Computed values

Crystal; Space group; System; Method; Remark; Result; observed
Sn2GeSiO8; Cmmm; neutral Sn vacancy, 24-atom cell, from the pure elements; PBE; doubtful; formation enthalpy 9.17 eV; -
tetragonal ordered LiCl0.5Br0.5; P4/mmm; -; PBE+D3(BJ); -; V/N 17.8 Å³ per atom; -
BiTeI; P3m1; neutral H interstitial, 27-atom cell, from the pure elements; r2SCAN+D3(BJ); doubtful; formation enthalpy 1.20 eV; -
FeB-type HfSi; -; (010) surface plane, d_slab = 7.6 Å; LDA; doubtful: it includes the strain energy of another functional's geometry; surface energy per unit area 2.16 J m⁻²; -
trigonal AlGaNP; P3m1; (11-20) surface plane, d_slab = 3.5 Å; MS2; -; electron affinity 3.13 eV; -
SrCuP; P63/mmc; neutral Sr vacancy, 24-atom cell, from the pure elements; PBEsol; -; formation enthalpy 3.47 eV; -
tetragonal Sn3MgO4; I4mm; 2D slab, layer count 1; r2SCAN+D3(BJ); -; formation energy -1.60 eV per atom; -
ScFeCl6; R3; sheet, 1 layer; LDA; -; highest spin magnetic moment among all atomic sites 3.925 μB; -
monoclinic NbHf3N4; C2/m; -; PBE; -; electronic DOS in a window of about ±0.4 eV centered on the Fermi energy 0.305 states/eV per atom; -
GeSb2Te4; R3m; sheet, 2 layers; rVV10; doubtful; work function Φ 5.35 eV; -
trigonal Cd2CaP2; P-3m1; C_P, 1/12 substitution; PBEsol; -; "lattice constant a 4.195 Å; length of lattice vector c 6.927 Å; average distance from the dopant site to its 7 nearest neighbors 2.555 Å; lattice volume change on a per-atom basis -2.358 %"; -
Ti2CrN3; Immm; (001) surface, 13.2 Å film; PBEsol; -; net magnetization 0.35 μB/atom; -
trigonal GaInAsSb; P3m1; P_As, 1/9 substitution; PBE; doubtful: it includes the strain energy of another functional's geometry; substitutional energy 0.19 eV; -
1T-TaS2; P-3m1; Se_S, 1/18 substitution; PBE+D3(BJ); -; "lattice constant a 3.334 Å; length of lattice vector c 5.804 Å; average distance from the dopant site to its 3 nearest neighbors 2.588 Å; lattice volume change on a per-atom basis 0.866 %"; -
GaAs; R-3m; -; PET-OMAD-S (machine-learned potential); -; V/N 23.0 Å³ per atom; GaAs (F-43m): volume = 22.59 Å³/atom (diffraction)
monoclinic TiZr2N3; P2/m; -; optB86b-vdW; -; electronic DOS in a window of about ±0.4 eV centered on the Fermi energy 0.397 states/eV per atom; -
orthorhombic ordered CsCl0.6Br0.4; Cmmm; Br_Cl^{0} (site 2 of 2), 30-atom cell, μi = μi(pure element); PBEsol; -; formation enthalpy 0.19 eV; -
trigonal Sc2O3; P-3m1; (0001) surface plane, d_slab = 22.2 Å; HSE06; -; electron affinity 2.53 eV; -
2H epsilon-GaSe; -; 2D slab, number of layers: 2; LDA; -; electron affinity 4.39 eV; GaSe (phase not stated): electron affinity = 3.35 eV
NiAs-type CrTe; P63/mmc; (11-20) surface, 6.2 Å film; PBE; -; work function Φ 4.26 eV; -
fcc Cu; -; -; r2SCAN; -; "lattice constant a 3.577 Å; density 9.220 g/cm3; nearest-neighbor distance averaged over all atoms 2.530 Å; average distance d_avg from Cu to the 12 nearest atoms 2.530 Å"; a = 3.608 Å (fcc, 293 K), density = 8.93 g/cm³ (wire)
trigonal TiSiC2; P3m1; Al_Si (site 1 of 2), 1/8 substitution; PET-OMat-S+D3(BJ) (machine-learned potential); -; substitutional energy 1.25 eV; -
Mo4SSe7; Cm; sheet, 2 layers; r2SCAN+D3(BJ); -; harmonic mean of the directional hole effective masses 1.312 m0; -
Pb2SnTiO6; R3m; neutral Ti-on-Pb antisite (site 2 of 2), 30-atom cell, from the pure elements; r2SCAN; doubtful: it includes the strain energy of another functional's geometry; formation enthalpy -0.39 eV; -